{"formula": "ScMn2Ga5", "sg": "I4/mmm", "xc": "DFT-r2SCAN", "maximum local magnetic moment [μB]": 3.40, "saturation magnetic polarisation Js [T]": 0.00, "unsigned degree of spin polarisation at EF [%]": 0.00, "energy of the lowest non-ferromagnetic order relative to the ferromagnetic state [meV per magnetic atom]": -13}
{"formula": "Ti4Ni2O", "sg": "Fd-3m", "xc": "DFT-r2SCAN", "total magnetic moment per atom [μ_B/atom]": 0.4}
{"formula": "Ca3Ga2O6", "sg": "I4/mmm", "xc": "DFT-HSE06", "volume [Å³/atom]": 12}
{"formula": "W2BaO6", "sg": "Cmcm, #63", "xc": "DFT-HSE06", "maximum local magnetic moment [μB]": 0.22, "saturation magnetic polarisation Js [T]": 0.09}
{"formula": "η-Zn3Ti3O", "xc": "DFT-PBEsol", "computed energy gap [eV]": 0.0}
{"formula": "Bi16Al31NiSb16", "sg": "C2, #5", "xc": "r²SCAN+rVV10", "bulk modulus B0 [GPa]": 52}
{"formula": "Co7Si16Bi", "sg": "Fm-3m, #225", "xc": "DFT-r2SCAN", "heat of formation [eV per atom]": -0.2}
{"formula": "rocksalt SrO", "xc": "a fit to the RPA's screening (on r²SCAN's bands)", "screening parameter [Å⁻¹]": 1.39}
{"formula": "β-MoB", "sg": "Cmcm", "case": "(150) surface", "xc": "r²SCAN+rVV10", "surface energy γ [J/m²]": 3.4}
{"formula": "CeRhGe3", "sg": "I4mm", "case": "(101) surface", "xc": "DFT-r2SCAN", "surface energy γ [J/m²]": 1.2}
{"formula": "Ag2MgSr", "sg": "P6_3/mmc, #194", "xc": "r²SCAN+rVV10", "total magnetic moment per atom [μ_B/atom]": 0.0}
{"formula": "HgCu2SiTe2Se2", "sg": "C2, #5", "xc": "DFT-HSE06", "computed lowest direct bandgap [eV]": 0.80, "computed E_gap with SO coupling [eV]": 0.70}
{"formula": "Zr3Te2S4", "sg": "P3m1, #156", "xc": "HSE06+D3", "heat of formation [eV per atom]": -1.5}
{"formula": "Mg2Hg", "sg": "Pnma", "xc": "DFT-r2SCAN", "shear modulus [GPa]": 21, "Young's modulus (Y) [GPa]": 54}
{"formula": "NiAs-type PtSb", "sg": "P6_3/mmc, #194", "xc": "DFT-r2SCAN", "volume [Å³/atom]": 21, "expt.": "volume = 20.20 Å³/atom (diffraction)"}
{"formula": "rocksalt BaO", "xc": "G0W0 from r²SCAN, before the exciton", "computed G0W0 band gap without excitonic effects [eV]": 3.85}
{"formula": "Nb2TiC3", "sg": "P-3m1, #164", "xc": "DFT-r2SCAN", "bulk modulus B0 [GPa]": 295}
{"formula": "Au2BaP4(013)", "sg": "Fddd, #70", "xc": "DFT-r2SCAN", "surface energy γ [J/m²]": 0.6}
{"formula": "NiCo7Si16", "sg": "Fm-3m, #225", "xc": "DFT-r2SCAN", "bulk modulus B0 [GPa]": 196}
{"formula": "YSc2Mg2", "sg": "Cmcm", "case": "(021) surface", "xc": "DFT-r2SCAN", "surface energy γ [J/m²]": 1.1}
{"formula": "Sn2ZnCdAs4(001)", "sg": "I-4, #82", "xc": "DFT-r2SCAN", "surface energy γ [J/m²]": 0.7}
{"formula": "Ti2Fe4O9(001)", "sg": "P1, #1", "case": "on: anion", "xc": "r²SCAN+U", "H adsorption energy at an anion site [eV]": 0.38}
{"formula": "Sn2K2Se5(021)", "sg": "C2/c, #15", "xc": "r²SCAN+rVV10", "surface energy γ [J/m²]": 0.3}
{"formula": "Ti7ThBa16Se32", "sg": "Cm, #8", "xc": "HSEsol", "computed energy gap [eV]": 2.4}